DFT results

ZnY2GeO6 in R3; SevenNet-0 (machine-learned potential); polycrystalline shear modulus in the Voigt-Reuss-Hill approximation 52.03 GPa; modulus of elasticity (Hill average) 135.6 GPa; elastic tensor component C11 254.7 GPa; elastic tensor component C12 137.4 GPa; elastic tensor component C13 67.27 GPa; elastic tensor component C33 110.8 GPa
GaIrMn in I4mm; PBEsol+DMFT (remark: not the ground state); largest lasting magnetic moment of any d shell in the paramagnetic regime 1.679 Bohr magnetons; highest instantaneous on-site magnetic moment of the d electrons 2.519 Bohr magnetons; ratio of the quasiparticle effective mass to the band mass 3.257
BiSbSeTe2 in C2/m; r2SCAN+D3(BJ); a-axis lattice constant 20.59 angstrom; b-axis length 4.249 angstrom; c-axis lattice parameter 7.375 angstrom; calculated density 6.896 g cm⁻³; average nearest-neighbor distance 2.965 angstrom; cell angle beta (conventional cell) 96.90 degrees
Hf3NbCN3 in Pmm2; optB88-vdW (remark: doubtful: the k-mesh, or the interpolation on it, may be too coarse); density of states within about 0.2 eV of the Fermi energy 0.300 states/eV per atom
GaAuSrBa in R3m; HSE06 (remark: without LO-TO splitting); highest Γ-point phonon frequency 150 cm⁻¹
Cu2InPd3 in P-3m1; r2SCAN; ρ_0λ along c 12.69 10⁻¹⁶ Ω m²
ordered BeSe0.5Te0.5 in P-4m2; PBEsol; total (electronic + ionic) dielectric constant 8.4
ordered Hf0.75Zr0.25N in Pmm2; PBEsol; volume 11.5 A^3/atom
gallium antimonide (GaSb), (001) biaxial strain, ε = +2%; PBEsol; E(ε) − E(0) 5.451 meV/atom; mean biaxial stress (tension positive) 1.535 GPa
TiCu2Ag in P4mm; r2SCAN; calculated density 8.275 g cm⁻³; average nearest-neighbor distance 2.573 angstrom; a-axis lattice constant 2.810 angstrom; c-axis lattice parameter 7.187 angstrom; ⟨d_NN⟩ (Ag site, 13-fold coordination) 2.846 angstrom
zinc-blende gallium nitride in F-43m; PET-OMAD-S (machine-learned potential); directionally averaged lattice thermal conductivity κ_L at 300 K 181.7 W m⁻¹ K⁻¹; average lattice thermal conductivity of the isotopically pure crystal at 300 K 238.7 W m⁻¹ K⁻¹ [measured: GaN (P63mc): thermal conductivity 2.4 W/(cm K)]
Au3Na2KSbAs in R3m; PET-OMat-S+D3(BJ) (machine-learned potential); softest optical mode frequency at q = 0 (negative if unstable) 34.49 cm⁻¹
IrRuMoO6 in P3m1, (0001) biaxial strain, ε = -1%; LDA; magnetization M 0.20 μB per atom
SbAsN2O2 in P1; r2SCAN; volume 17.3 A^3/atom
Pb3PtLa2 in Imm2; HISS; calculated band gap 0.00 eV
NbCuNa2S4 in I-42m; HSEsol; volume 23.6 A^3/atom
Cu3Ir4 in R3; HSE12; volume 13.2 A^3/atom
Ga4AlBN6 in R3; PBEsol; total (electronic + ionic) dielectric constant 10.3
CsH2I in Pmmn, +2.4% biaxial strain in the (001) plane; r2SCAN; volume 32.6 A^3/atom
Zn3PbSe3Te in Pmm2; r2SCAN (remark: doubtful); reciprocal of the direction-averaged inverse hole effective mass 0.343 m₀
PtScAs in F-43m; MACE-MPA-0 (machine-learned potential) (remark: without LO-TO splitting); highest Γ-point phonon frequency 203 cm⁻¹
B2PN in I-42d; PET-OMAD-S (machine-learned potential); polycrystalline shear modulus in the Voigt-Reuss-Hill approximation 205.3 GPa; modulus of elasticity (Hill average) 475.8 GPa; elastic tensor component C11 471.9 GPa; elastic tensor component C12 119.8 GPa; elastic tensor component C13 116.4 GPa; elastic tensor component C33 443.8 GPa
Cd3PCl3 in Pm; PBEsol; volume 30.1 A^3/atom [measured: Cd3PCl3 (P-3m1): volume 25.71 Å³/atom (diffraction)]
HfCdAg2S2Te2 in Fmm2; rev-vdW-DF2; volume 29.1 A^3/atom